[revTPSS] L10 CoPt in P4/mmm, uniaxial ε_[001] = +2%, ε⊥ = 0: density of states within about 0.2 eV of the Fermi level = 0.910 states/eV per atom, mean Fermi velocity = 4.291 10⁵ m/s, spin polarisation near the Fermi level = -58.40 %, largest spin moment on one atom = 1.946 μB, energy relative to the unstrained cell = 5.183 meV/atom, uniaxial stress, positive in tension = 6.441 GPa; vs measured: CoPt (P4/mmm): ordered moment = 1.7 μB (for Co, on a powder)
[HSE06] Cu3Ti5 in P4/mmm: density of states within about 0.2 eV of the Fermi level = 0.509 states/eV per atom
[HSE06] SiTa in I41md: density of states within about 0.2 eV of the Fermi level = 0.655 states/eV per atom, mean Fermi velocity = 2.870 10⁵ m/s
[PBEsol] Pt2RhTa in P4/mmm: density of states within about 0.2 eV of the Fermi level = 0.273 states/eV per atom, mean Fermi velocity = 3.522 10⁵ m/s, shear modulus (Hill average) = 143.1 GPa, Young's modulus (Hill average) = 369.9 GPa, elastic constant C11 = 441.0 GPa, elastic constant C12 = 228.1 GPa
[r2SCAN+D3(BJ)-ATM] BaPdSiZn2 in I4mm: density of states within about 0.2 eV of the Fermi level = 0.431 states/eV per atom
[PBEsol] Nb3In in Cmmm: density of states within about 0.2 eV of the Fermi level = 0.959 states/eV per atom, Drude plasma energy (mean over directions) = 5.842 eV, resistivity times mean free path, ρλ (mean over directions) = 7.854 10⁻¹⁶ Ω m², energy relative to the P4/mmm structure = 67.36 meV/atom
[r2SCAN+rVV10] C4GeMoW2 in P3m1, +1% (11-20) biaxial strain, out-of-plane dimension fixed: density of states within about 0.2 eV of the Fermi level = 0.481 states/eV per atom, energy relative to the unstrained cell = 4.195 meV/atom, mean in-plane stress, positive in tension = 5.234 GPa
[r2SCAN] Ir2NbRh in P4/mmm: density of states within about 0.2 eV of the Fermi level = 0.379 states/eV per atom, mean Fermi velocity = 6.478 10⁵ m/s
[optB88-vdW] MoS6Zr2 in C2/m: density of states within about 0.2 eV of the Fermi level = 0.549 states/eV per atom, spin polarisation near the Fermi level = 57.55 %, largest spin moment on one atom = 1.284 μB
[r2SCAN+SOC] TaHfInC in P-6m2, on the lattice of TaNbInC: density of states within about 0.2 eV of the Fermi level = 0.292 states/eV per atom
[HISS] MgSc2Zr in Pmm2: density of states within about 0.2 eV of the Fermi level = 0.808 states/eV per atom, mean Fermi velocity = 2.676 10⁵ m/s
[WC] C4Nb2TaV in P3m1: density of states within about 0.2 eV of the Fermi level = 0.663 states/eV per atom
[HSE06] PdIn2 in I4/mcm, -1.6% biaxial strain in the (100) plane: density of states within about 0.2 eV of the Fermi level = 0.320 states/eV per atom
[r2SCAN] Ta3V2W in Cmmm, keeping the Ta3Nb2W lattice: density of states within about 0.2 eV of the Fermi level = 1.376 states/eV per atom
[HSE06] YNiB2 in Amm2, at 6 GPa: density of states within about 0.2 eV of the Fermi level = 0.373 states/eV per atom, mean Fermi velocity = 3.810 10⁵ m/s
[LDA] CuHfNiRh in Pmmm, +1.6% (001) biaxial strain, out-of-plane dimension fixed: density of states within about 0.2 eV of the Fermi level = 0.287 states/eV per atom, mean Fermi velocity = 2.975 10⁵ m/s, energy relative to the unstrained cell = 9.816 meV/atom, mean in-plane stress, positive in tension = 7.375 GPa
[r2SCAN+rVV10] PtTe in R-3m, [1-100] axis strained uniaxially by +1.2%: density of states within about 0.2 eV of the Fermi level = 0.443 states/eV per atom, mean Fermi velocity = 8.304 10⁵ m/s
[HSE06] N2Ti3 in R-3c, keeping the Zr3N2 lattice: density of states within about 0.2 eV of the Fermi level = 0.403 states/eV per atom
[MN12-SX] AlGa2 in Fd-3m: density of states within about 0.2 eV of the Fermi level = 0.328 states/eV per atom
[LDA+SOC] CuIr3 in Cmmm, [100] axis strained uniaxially by +2.4%: density of states within about 0.2 eV of the Fermi level = 1.402 states/eV per atom, mean Fermi velocity = 2.801 10⁵ m/s
[rev-vdW-DF2] ZrSnTe4 in P2/m (remark: doubtful): density of states within about 0.2 eV of the Fermi level = 0.538 states/eV per atom
[r2SCAN] Mo2Zn in P-3m1, keeping the Mo2Al lattice: density of states within about 0.2 eV of the Fermi level = 0.331 states/eV per atom, mean Fermi velocity = 6.220 10⁵ m/s, Drude plasma energy (mean over directions) = 5.114 eV, Drude plasma energy (in the basal plane) = 5.421 eV, resistivity times mean free path, ρλ (mean over directions) = 13.37 10⁻¹⁶ Ω m², resistivity times mean free path, ρλ (in the basal plane) = 11.95 10⁻¹⁶ Ω m²
[HISS+SOC] AgPdPtSb in F-43m: density of states within about 0.2 eV of the Fermi level = 0.389 states/eV per atom, mean Fermi velocity = 8.286 10⁵ m/s
[PBEsol] CoSn2Y in Cmcm: density of states within about 0.2 eV of the Fermi level = 0.507 states/eV per atom, shear modulus (Hill average) = 44.21 GPa, Young's modulus (Hill average) = 115.3 GPa, Poisson's ratio (Hill average) = 0.304, longitudinal speed of sound in a polycrystal = 4.433 km/s, transverse speed of sound in a polycrystal = 2.352 km/s
[r2SCAN] N5Nb2VZr2 in P3m1: density of states within about 0.2 eV of the Fermi level = 0.351 states/eV per atom
[r2SCAN] As3Ga4N in Amm2, keeping the Al4NAs3 lattice: density of states within about 0.2 eV of the Fermi level = 0.097 states/eV per atom
[LDA+SOC] TaW6 in R-3m: density of states within about 0.2 eV of the Fermi level = 0.392 states/eV per atom
[r2SCAN] 1T-silicon ditelluride in P-3m1, (0001)-plane biaxial strain: +1.2%: density of states within about 0.2 eV of the Fermi level = 0.420 states/eV per atom, mean Fermi velocity = 4.579 10⁵ m/s
[r2SCAN+SOC] Bi2HfS2Zr in Imm2: density of states within about 0.2 eV of the Fermi level = 0.249 states/eV per atom
[MS1] Co3Ni2 in I4/mmm: density of states within about 0.2 eV of the Fermi level = 0.630 states/eV per atom, spin polarisation near the Fermi level = -53.32 %, largest spin moment on one atom = 1.953 μB
[r2SCAN] Ag2Al in Cmmm: density of states within about 0.2 eV of the Fermi level = 0.242 states/eV per atom
[LAK] C4Ta3Zr in Cmmm: density of states within about 0.2 eV of the Fermi level = 0.277 states/eV per atom